Computed values

crystal  space group  system  functional  remark  result  experimental value
triclinic CuWO4  P-1  (100) surface, 4.6 Å film  AM05  not the ground state  electronic DOS in a window of about ±0.2 eV centered on the Fermi energy 0.881 states/eV per atom; largest local magnetic moment (spin contribution) 0.001 μ_B  -
Sr$_2$Ag  -  (101)-oriented film, t ≈ 10 Å, outermost Sr atoms replaced with La  HSE  -  electronic DOS in a window of about ±0.2 eV centered on the Fermi energy 0.854 states/eV per atom  -
hexagonal CaCuAs  #189  -  GGA-PBEsol  -  bulk elastic modulus 76 GPa  -
tetragonal Ca$_4$Zn$_3$In  #139  (100)-oriented surface, 10.4 Å thin film  r²SCAN  -  specific surface energy 0.7 J/m²  -
Rh3Co13  P-6m2  Mn substituting for Rh (site 1 of 2), 1 in 9  r²SCAN  -  substitutional energy 0.0 eV  -
orthorhombic Ag$_2$PbGeS$_4$  #40  Br incorporated on the S sublattice (Br$_{\mathrm{S}}$) (site 3 of 3), with 12.5% bromine  HISS  -  calculated maximum gap around the Fermi energy 1.527 eV; calculated highest occupied to lowest unoccupied eigenvalue gap 1.527 eV; total spin magnetic moment of the cell 1 μ_B; largest local magnetic moment (spin contribution) 0.232 μ_B  undoped Ag2PbGeS4 (Ama2): band gap 1.82 eV (absorption onset)
LuSb2O4Cl  P4/mmm  -  HISS  -  calculated maximum gap around the Fermi energy 2.260 eV; calculated highest occupied to lowest unoccupied eigenvalue gap 2.260 eV  -
monoclinic NbV$_2$Ga$_2$  #12  -  PET-OMat-S (machine-learned potential)  -  bulk elastic modulus 146 GPa  -
cubic IrPdSi  #216  neutral Ir-on-Si antisite defect (Ir$_{\mathrm{Si}}$), cell size N$_{atoms}$ = 48  HSE  -  electronic DOS in a window of about ±0.4 eV centered on the Fermi energy 0.332 states/eV per atom  -
Pt  Fm-3m  -  GGA-PBEsol  -  mean atomic volume 15 Å³/atom  volume 15.09 Å³/atom (diffraction)
stannite copper cadmium germanium selenide  #121  Rh incorporated on the Cd sublattice (Rh$_{\mathrm{Cd}}$), 1 out of 5  SCAN+rVV10  doubtful: the moment doesn't fit the electron count, so bands are partly filled on this k-mesh  total spin magnetic moment of the cell 0.845 μ_B; largest local magnetic moment (spin contribution) 0.372 μ_B  -
In3GaAl2As6  Cm  neutral Al-on-As antisite (next to 1 Al and 3 In), 36-atom cell  r²SCAN  -  mean outward relaxation of the nearest neighbours around the defect 0.043 angstrom; largest host-atom relaxation distance 0.166 angstrom  -
tetragonal V$_4$Al$_5$  #139  -  PBEsol+DMFT  -  largest persistent d-electron local moment in the paramagnet 0.243 μ_B; maximum equal-time d-shell moment 1.905 μ_B; quasiparticle mass renormalisation 1.283  -
BeCdSe2  Pmn21  (100) surface, 7.8 Å film  mTASK  -  ionization potential (IP) 6.2 eV  -
orthorhombic V$_2$NiPt$_3$Si$_6$  #42  -  r²SCAN  -  mean atomic volume 15 Å³/atom  -
rhombohedral In$_2$Ga$_3$Al$_2$P$_7$  #160  -  HSE  doubtful: it includes the strain energy of another functional's geometry  formation energy from the elements -0.5 eV per atom  -